DFT results

At the GFN1-xTB (tight binding) level, TiSi$_2$N$_4$ (space group No. 122) shows a V/N of 10.3 Å3/atom.
According to SevenNet-0 (machine-learned potential), Ge3TiO8 (space group P2/m) has a V/N of 10.0 Å3/atom.
According to r2SCAN+D3(BJ), molybdenum rhenium sulfide (MoReS$_4$) (space group No. 187) has a V/N of 17.9 Å3/atom.
According to SevenNet-l3i5 (machine-learned potential), Cs2HgPBr6 (space group P4/mmm) has a V/N of 34.5 Å3/atom.
At the rigid-ion Morse (force field) level, ordered Ge$_{0.25}$Si$_{0.75}$O$_2$ (space group No. 5) (-1% (001) biaxial strain) shows a V/N of 14.1 Å3/atom.
According to MACE-MPA-0+D3(BJ) (machine-learned potential), W$_2$Mo$_2$S$_7$Se (space group No. 156) (-1.5% (0001) biaxial strain) has a V/N of 17.7 Å3/atom.
Experimentally, unstrained SiC (27-layer polytype, R3m) has a volume of 10.34 Å³/atom (diffraction). At the PBEsol level, 27R-SiC (space group R3m) (-0.8% uniaxial strain along [1-100]) shows a V/N of 10.3 Å3/atom.
Measurements on unstrained TbH2 (Fm-3m) find a volume of 12.03 Å³/atom (diffraction). According to CHGNet 0.3.0 (machine-learned potential), terbium dihydride (space group No. 225) (-2.25% (111) biaxial strain) (remark: not the ground state) has a V/N of 11.8 Å3/atom.